Computed values

PET-OMAD-S (machine-learned potential) gives wurtzite CdSe (P63mc) a volume of 28.2 Å³ per atom. As measured, it has a volume of 28.05 Å³/atom (diffraction). GGA-PBEsol gives a neutral nitrogen interstitial in wurtzite BN (36-atom host supercell, B-rich regime) a formation energy of 11.39 eV.